DFT results

Formula; Space group; Case; Functional; Remark; Result; measured
SrZrZn6Ge3; P-6; -; PBEsol; -; enthalpy of formation -0.29 eV per atom; -
SnSi5Ge6; Pm; -; r²SCAN; -; V/N 22.4 Å³/atom; -
orthorhombic ordered W0.25Mo0.75; Cmmm; -4.5% [010] uniaxial strain; PBEsol; -; calculated band gap 0.00 eV; -
monoclinic Ge2As2S2Te3; Cm; -; LDA; doubtful: the gap is so narrow that the bands may be crossed or inverted; calculated band gap 0.14 eV; -
tetragonal RhAuBi4; I422; -; PBE; -; lowest optical phonon frequency at Γ (imaginary shown as negative) 24.97 cm^-1; -
trigonal Hf3V3C4; P3m1; -; r2SCAN+rVV10; -; DOS near EF (about ±0.2 eV) 0.354 states/eV per atom; -
Sn; Pm-3m; -; r2SCAN+D3(BJ); -; V/N 28.0 Å³/atom; Sn (I41/amd): volume = 27.05 Å³/atom (diffraction)
monoclinic GeSiS2Se2; C2; C2 configuration, 50% heteroatomic pairs; r²SCAN; -; V/N 25.4 Å³/atom; -
monoclinic WVSn2S8; C2/m; -; PET-OMAD-S (machine-learned potential); -; V/N 21.4 Å³/atom; -
Fe2Co3Ni3; P-4m2; -; MEAM (force field); -; bulk elastic modulus 200 GPa; -
cubic calcium hexaboride; Pm-3m; -0.75% [001] uniaxial strain; PBE; -; V/N 10.1 Å³/atom; unstrained CaB6 (Pm-3m): volume = 10.21 Å³/atom (diffraction)
NdFe3B4; Pm; -; PBE; -; net spin moment 0.77 μB/atom; -